When AuAsS (Pca21) is calculated with HSE06+D3, the longest distance from As to its first shell of neighbours is 2.478 Å.
When Hf<sub>2</sub>Ir<sub>2</sub>CoNiAl<sub>2</sub> (No. 115) (uniaxial strain ∥ [100]: -1%) is calculated with r²SCAN, the magnetic moment is 0.15 μB per atom.
Experiment gives unstrained Nb3B4 (Immm) a volume of 10.97 Å³/atom (diffraction). We ran GGA-PBEsol on Nb3B4 (Immm) (-1% biaxial strain in the (100) plane) and found that its volume is 10.1 Å³ per atom.
When unstrained HfSe2 (1T, P-3m1) is measured, the smallest direct gap is 2.02 eV (reflectivity). We ran HSE06+D3 on CdI2-type HfSe<sub>2</sub> (uniaxial strain ∥ [0001]: +3%) and found that its computed smallest direct gap is 2.242 eV, its hole mass (harmonic mean over directions) is 0.266 m_e, its energy relative to the unstrained cell is 1.170 meV/atom and its uniaxial stress, positive in tension is 0.542 GPa.
When V3SeS (Cmcm) is calculated with BEEF-vdW (remark: doubtful), the density of states within about 0.2 eV of the Fermi level is 0.697 states/eV per atom.
When Co<sub>2</sub>AgCu<sub>3</sub> (No. 123) (with the lattice vectors of Pt<sub>2</sub>AgCu<sub>3</sub>) is calculated with r²SCAN, the magnetic moment is 0.63 μB per atom.
We ran rVV10 on MnIrCoAl (No. 129) (uniaxial strain ∥ [001]: +0.8%) and found that its volume is 13.1 Å³ per atom.
When RhCoInAl (No. 216) is calculated with GGA-PBEsol, the volume is 14.0 Å³ per atom.
As measured, In3PAs2 (alloy, F-43m) has a band gap of 0.7 eV (0 K, transmission edge and photoluminescence). When In<sub>3</sub>PAs<sub>2</sub> (No. 119) is calculated with HSE, the computed smallest direct gap is 0.700 eV and the hole mass (harmonic mean over directions) is 0.104 m_e.
When Hf3Nb2C3N2 (I4/mmm) is calculated with GGA-PBEsol, the volume is 11.4 Å³ per atom.
When MgBi<sub>2</sub>O<sub>6</sub> (No. 162) is calculated with WC (remark: doubtful: it includes the strain energy of another functional's geometry), the formation energy is -1.12 eV per atom.
When Na<sub>2</sub>AlH<sub>5</sub> (No. 123) ((110) in-plane biaxial strain of +2.4%) is calculated with GGA-PBEsol, the hole mass (harmonic mean over directions) is 0.909 m_e, the median energy of the optical transitions is 6.575 eV, the energy relative to the unstrained cell is 2.011 meV/atom and the mean in-plane stress, positive in tension is 1.177 GPa.
We ran GGA-PBEsol on BaIrF6 (R-3m) (+1.5% uniaxial strain along [11-20]) and found that its magnetic moment is 0.12 μB per atom.
We ran vdW-DF on AsSI (No. 2) and found that its hole mass (harmonic mean over directions) is 0.813 m_e.
We ran HSE on CaPb<sub>3</sub>Ge<sub>2</sub>O<sub>8</sub> (No. 5) (+1% axial strain along [010] at fixed cross-section) and found that its computed smallest direct gap is 4.086 eV, its hole mass (harmonic mean over directions) is 1.445 m_e, its energy relative to the unstrained cell is 0.454 meV/atom and its uniaxial stress, positive in tension is 0.934 GPa.
In the lab, unstrained SiC (4H, P63mc) shows a band gap of 3.26 eV (indirect). We ran HSE on SiC (No. 115) (+1% (001) biaxial strain, out-of-plane dimension fixed) and found that its computed band gap is 0.00 eV.
We ran GGA-PBEsol on Pb<sub>3</sub>Mg<sub>2</sub>S<sub>4</sub>Se (No. 160) (remark: doubtful: the gap is so narrow that the bands may be inverted) and found that its hole mass (harmonic mean over directions) is 0.210 m_e.
We ran SevenNet-l3i5 (machine-learned potential) on VCr<sub>2</sub>GaB<sub>4</sub> (No. 47) and found that its formation energy is -0.52 eV per atom.
We ran MACE-MPA-0 (machine-learned potential) on Fe<sub>2</sub>Se<sub>3</sub> (No. 148) and found that its elastic constant C44 is 36.26 GPa, its Poisson's ratio (Hill average) is 0.174, its longitudinal speed of sound in a polycrystal is 3.352 km/s, its transverse speed of sound in a polycrystal is 2.105 km/s and its elastic Debye temperature is 266.6 K.
We ran HSE on CoCu (P-3m1) and found that its density of states within about 0.4 eV of the Fermi level is 0.334 states/eV per atom, its spin polarisation near the Fermi level is -24.86 %, its elastic constant C11 is 104.4 GPa, its elastic constant C12 is 199.9 GPa, its elastic constant C13 is 51.11 GPa and its elastic constant C33 is 257.1 GPa.
We ran optB88-vdW on Sc<sub>3</sub>Se<sub>2</sub>S (No. 71) (remark: doubtful: it includes the strain energy of another functional's geometry) and found that its formation energy is -1.90 eV per atom.
We ran HSE on Nb6NiPt (Pm-3) and found that its lowest optical phonon at the zone centre (negative if imaginary) is 75.16 cm⁻¹.
When BaSiO3 (P212121) (+1.2% biaxial strain in the (001) plane) is calculated with HSE, the computed band gap is 6.34 eV.
We ran AM05 on Ni<sub>4</sub>Al (No. 87) and found that its computed band gap is 0.00 eV.
We ran rVV10 on SrPbSCl<sub>2</sub> (No. 10) and found that its formation energy is -1.81 eV per atom.
We ran PET-OMat-S (machine-learned potential) on PuF<sub>3</sub> (No. 194) and found that its volume is 13.5 Å³ per atom.
We ran r²SCAN on Au<sub>6</sub>InSn (No. 65) and found that its volume is 19.2 Å³ per atom.
When K<sub>3</sub>NaCl<sub>8</sub>F<sub>4</sub> (No. 139) is calculated with GGA-PBEsol, the volume is 23.0 Å³ per atom.
In the lab, VFe (CuZn type, Pm-3m) shows a saturation moment per atom of 0.49 μB (0 K, ordered state). We ran HSE on VFe (No. 129) (remark: doubtful) and found that its magnetic moment is 0.68 μB per atom.
We ran GLLB-SC on XeF<sub>4</sub> (No. 87) and found that its computed smallest direct gap is 5.734 eV.
When AuCu<sub>2</sub>In<sub>2</sub> (No. 107) is calculated with GGA-PBEsol, the volume is 17.4 Å³ per atom.
We ran GGA-PBEsol on CrFe<sub>5</sub>Al<sub>2</sub> (No. 139) (uniaxial strain ∥ [001]: -2.4%) and found that its energy relative to the unstrained cell is 3.959 meV/atom and its uniaxial stress, positive in tension is -5.245 GPa.